Computed values

Compound & Symmetry & Case & Functional & Volume [Å³/atom] & measured \\
\hline
cubic CsK & Pm$\bar{3}$m, #221 & -2% biaxial strain in the (001) plane & LAK & 94 & - \\
GaAlPSb & Pmm2 & +2% biaxial strain in the (010) plane & PBEsol & 25 & - \\
hexagonal Na$_{2}$MgZn & P6$_{3}$/mmc, #194 & - & PET-MAD-S 1.6 (machine-learned potential) & 25 & - \\
Pt2GeSi & P4/mmm & at 8 GPa & PET-OMat-S (machine-learned potential) & 15 & - \\
orthorhombic ZrTaSi$_{2}$ & Pmmm, #47 & - & RPBE & 17 & - \\
low quartz (silicon(IV) oxide) & - & +1.5% uniaxial strain along [0001] & non-SCC DFTB (tight binding) & 12 & unstrained SiO2 (P3221): volume = 12.57 Å³/atom (diffraction) \\
triclinic MoRe$_{2}$Se$_{4}$ & P1, #1 & - & r²SCAN & 22 & - \\
orthorhombic MgSnH$_{3}$ & Cmcm, #63 & at 8 GPa & PBEsol & 10 & - \\
rhombohedral yttrium sesquioxide & R$\bar{3}$c, #167 & - & PBE & 15 & Y2O3 (Ia-3): volume = 14.87 Å³/atom (diffraction) \\
orthorhombic FeGeSi & Ima2, #46 & spins alternating (110) planes & PBEsol & 13 & - \\
tetragonal Sr$_{2}$TiSnO$_{6}$ & P4/mmm, #123 & P4/mmm order with 67% unlike pairs & rigid-ion Morse (force field) & 13 & - \\
hexagonal TaNbC$_{2}$ & P$\bar{6}$, #174 & - & PBEsol & 12 & - \\
tetragonal AuSn$_{2}$ & I4/mmm, #139 & -2.4% biaxial strain in the (001) plane & PET-MAD-S 1.6 (machine-learned potential) & 23 & unstrained AuSn2 (Pbca): volume = 23.72 Å³/atom (diffraction) \\
Ba2ZrTiO6 & P4/mmm & +2% biaxial strain in the (100) plane & PET-MAD-S 1.6 (machine-learned potential) & 14 & - \\
Ga3Al2P3As2 & R3m & - & LDA & 21 & - \\
Ge9Si & R3m & - & MACE-MPA-0 (machine-learned potential) & 23 & - \\
Zr3Ti3C4 & P3m1 & - & PET-OMat-S (machine-learned potential) & 14 & - \\
monoclinic Ni$_{8}$Ge$_{3}$Si$_{5}$ & Pm, #6 & -2.25% biaxial strain in the (001) plane & PET-OMat-S (machine-learned potential) & 12 & - \\
Li2ZnOSe & P4/mmm & +2.4% uniaxial strain along [100] & PBE+U & 13 & - \\
monoclinic Cs$_{2}$SnSe$_{3}$ & C2/m, #12 & - & LDA & 37 & volume = 41.20 Å³/atom (diffraction) \\
1T-SnSSe & - & - & LDA & 23 & - \\
tetragonal Rb$_{2}$PdAgF$_{6}$ & I4/mmm, #139 & - & PET-MAD-S 1.6 (machine-learned potential) & 16 & - \\
rhombohedral Ga$_{2}$Se$_{2}$Te & R$\bar{3}$m, #166 & - & r2SCAN+rVV10 & 24 & Ga2Se2Te (I41md): volume = 28.26 Å³/atom (diffraction) \\
2H-elemental silicon & - & - & PBEsol & 20 & Si (Fd-3m): volume = 20.02 Å³/atom (298 K, diffraction) \\
LiPF6 & R-3 & - & r²SCAN & 10 & - \\
Cu8O2SeS & F-43m & -2% biaxial strain in the (001) plane & PBEsol & 16 & - \\
monoclinic ZrTiNb$_{2}$N$_{4}$ & C2/m, #12 & - & MACE-MPA-0 (machine-learned potential) & 11 & - \\
LiCo2O4 & P2/m & -0.75% uniaxial strain along [010] & PBE & 9 & - \\
tetragonal CoNiSnSi & P4mm, #99 & -1.5% biaxial strain in the (001) plane & PET-OMat-S (machine-learned potential) & 14 & - \\
orthorhombic NbW$_{2}$Mo$_{3}$ & Cmm2, #35 & +3% biaxial strain in the (010) plane & PET-MAD-S 1.6 (machine-learned potential) & 17 & - \\
monoclinic NaLiMn$_{3}$O$_{6}$ & C2, #5 & +1% uniaxial strain along [100] & CHGNet 0.3.0 (machine-learned potential) & 11 & - \\
Mn2PtNi5 & Pmmm & -1% uniaxial strain along [100] & PET-OMat-S (machine-learned potential) & 12 & - \\